First-principles data

Task: estimate the vdW-DF2 result for the (010) surface of HfTiGe4 (space group Amm2) (7.4 Å film).
Answer: density of states within about 0.2 eV of the Fermi level 0.732 states/eV per atom

Task: estimate the r²SCAN result for AlHRbSb(11-20) surface (space group R3m) (film thickness 13.1 Å).
Answer: surface energy 0.4 J/m2

Task: estimate the SevenNet-l3i5 (machine-learned potential) result for LaZn4 (space group Cmcm) (remark: doubtful).
Answer: volume 20 Å³/atom
In experiments on LaZn4 (Cmcm), the volume is 20.01 Å³/atom (296 K, diffraction).

Q: What does HSE06 give for a neutral H vacancy in LiHSe (space group Cc) (72-atom cell)?
A: The mean outward shift of the defect site's first shell of neighbours is 0.183 Å and the largest shift of a host atom is 1.133 Å.

Task: estimate the r²SCAN result for a neutral B vacancy in AlB3N4 (space group P-43m) (32-atom host supercell).
Answer: net spin moment of the cell 3 μB and largest spin moment on one atom 0.449 μB

Task: estimate the r²SCAN result for a neutral Ga vacancy in Al3As3GaP (space group P3m1) (32-atom host supercell).
Answer: mean outward shift of the defect site's first shell of neighbours -0.058 Å and largest shift of a host atom 0.062 Å

Q: What does r²SCAN give for a neutral P vacancy (site 2 of 8) in AlGa4In3P8 (space group Pm) (32-atom host supercell)?
A: The mean outward shift of the defect site's first shell of neighbours is -0.003 Å and the largest shift of a host atom is 0.533 Å.

Task: estimate the HSE03 result for CuInSTe(010) surface (space group Cc) (film thickness 12.4 Å).
Answer: calculated smallest direct gap 1.441 eV

Task: estimate the PBEsol result for Ag8Au2In(100) surface (space group C2/m) (film thickness 14.2 Å).
Answer: surface energy 1.3 J/m2

Task: estimate the r²SCAN result for a two-dimensional crystal of Pt4S3Se5.
Answer: lattice constant a 3.636 Å, lattice constant b 12.60 Å and height between the outermost atoms 2.827 Å

Q: What does r²SCAN+D3(BJ)-ATM give for Al2Cu3Pt2 (space group R3m)?
A: The density of states within about 0.4 eV of the Fermi level is 0.399 states/eV per atom.

Task: estimate the r²SCAN result for neutral Cr on the Ti site (site 3 of 4) in C10CrTi8W (space group C2/m) (40-atom supercell, referenced to the pure elements).
Answer: formation energy 2.4 eV

Task: estimate the r²SCAN result for a two-dimensional crystal of ClHOTh (space group R-3m) (3-layer).
Answer: ionization energy 8.0 eV

Q: What does PBEsol give for Ag3F2Se (space group Immm)?
A: The density of states within about 0.4 eV of the Fermi level is 0.233 states/eV per atom.

Task: estimate the HSE06 result for N3WY (space group Ama2).
Answer: calculated band gap 2.5 eV

Q: What does PBEsol give for a substitutional Pb impurity at the Al site (site 3 of 4) in AlGaP2 (space group P3m1) (site fraction 1/16) (remark: doubtful: the moment doesn't fit the electron count, so bands are partly filled on this k-mesh)?
A: The net spin moment of the cell is 0.556 μB and the largest spin moment on one atom is 0.067 μB.